## LaYAg2W4O16 in C2
vdW-DF-cx results
atomic volume: 13.2 Å3/atom

## α′-FeCo
PET-OMat-S (machine-learned potential) results
atomic volume: 11.5 Å3/atom
experiment: volume 11.66 Å³/atom (diffraction)

## CoAg in P-6m2
DFT (PBEsol) results
atomic volume: 13.8 Å3/atom

## Hf2ZnMgO6 in #146
DFT (PBEsol) results
atomic volume: 11.4 Å3/atom

## ReMoHfWSe8 in #25
PBE+D3(BJ) results
atomic volume: 20.4 Å3/atom

## BiSbO2Br2 in #74
PBE+D3(BJ) results
atomic volume: 20.4 Å3/atom

## CoAgGe2 in Pmc21
DFT (PBE) results
atomic volume: 16.2 Å3/atom

## brookite TiO2 in #61
Buckingham (force field) results
atomic volume: 10.6 Å3/atom
experiment: volume 10.72 Å³/atom (diffraction)

## Ga3Al3As4P2 in P1
r2SCAN meta-GGA results
atomic volume: 22.0 Å3/atom

## CrW in Pm-3m
DFT (PBE) results
remark: doubtful
atomic volume: 13.9 Å3/atom

## α-quartz SiO2
PET-MAD-S 1.6 (machine-learned potential) results
atomic volume: 12.6 Å3/atom
experiment: volume 12.56 Å³/atom (298 K, diffraction)

## BC8 Sn
PET-OMAD-S (machine-learned potential) results
atomic volume: 31.3 Å3/atom
experiment: Sn (I41/amd): volume 27.05 Å³/atom (diffraction)

## ZnMg3SSeTe2 in #6
DFT (PBEsol) results
atomic volume: 27.4 Å3/atom

## alpha-SnSe in Pnma
rev-vdW-DF2 results
atomic volume: 27.4 Å3/atom
experiment: SnSe (Fm-3m): volume 27.27 Å³/atom (diffraction)

## Mg3AsP in #67
PW91 results
atomic volume: 22.8 Å3/atom

## Ga4CdAs4S in #160
PET-OMat-S (machine-learned potential) results
atomic volume: 24.3 Å3/atom

## NiMnTe2 in #164
MACE-MPA-0 (machine-learned potential) results
atomic volume: 20.8 Å3/atom

## Ti5ZrHf2N4 in #38
DFT (PBEsol) results
atomic volume: 13.3 Å3/atom

## Ga2BiScO6 in #146
DFT (PBEsol) results
atomic volume: 11.3 Å3/atom

## Cd2Zn3S3Se2 in #8
Stillinger-Weber (force field) results
atomic volume: 23.0 Å3/atom

## Zn3BN3 in #123
DFT (PBE) results
atomic volume: 10.7 Å3/atom

## TaVO4 in #65
MACE-MPA-0 (machine-learned potential) results
atomic volume: 11.6 Å3/atom

## IrSr3LiO6 in #167
MACE-MPA-0 (machine-learned potential) results
atomic volume: 14.1 Å3/atom

## orthorhombic SnCd2O4
SevenNet-l3i5 (machine-learned potential) results
atomic volume: 13.3 Å3/atom
experiment: volume 12.51 Å³/atom (diffraction)

## body-centered cubic Nb
PET-MAD-S 1.6 (machine-learned potential) results
atomic volume: 18.2 Å3/atom
experiment: volume 18.56 Å³/atom (diffraction)

## Si2CSn in #160
MACE-MPA-0 (machine-learned potential) results
atomic volume: 18.4 Å3/atom

## GaInSSe in #160
PBE+D3(BJ) results
atomic volume: 25.3 Å3/atom

## IrTiSi2 in #11
r2SCAN meta-GGA results
atomic volume: 14.2 Å3/atom

## gamma-Ge3N4 in Fd-3m
revPBE results
atomic volume: 10.4 Å3/atom

## ordered Cd0.2Hg0.8Te in #160
DFT (PBEsol) results
atomic volume: 34.7 Å3/atom

## LaS in #139
DFT (PBE) results
atomic volume: 25.6 Å3/atom
experiment: LaS (Fm-3m): volume 24.24 Å³/atom (diffraction)

## W3MoS8 in Imm2
PET-MAD-S 1.6+D3(BJ) (machine-learned potential) results
atomic volume: 17.9 Å3/atom